{"formula": "fluorite-type lead difluoride", "xc": "rev-vdW-DF2", "remark": "without LO-TO splitting", "highest Γ-point phonon frequency [cm⁻¹]": 247, "lab value": "highest zone-centre phonon 257 cm⁻¹ (300 K, Raman scattering)"}
{"formula": "epsilon-iron monosilicide", "sg": "P2_13", "xc": "PET-OMat, harmonic, on a structure that the potential relaxed and DFT didn't", "remark": "without LO-TO splitting", "highest Γ-point phonon frequency [cm⁻¹]": 467, "lab value": "highest zone-centre phonon 454 cm⁻¹ (cubic B20, single crystal, 4 K, far-infrared reflectivity)"}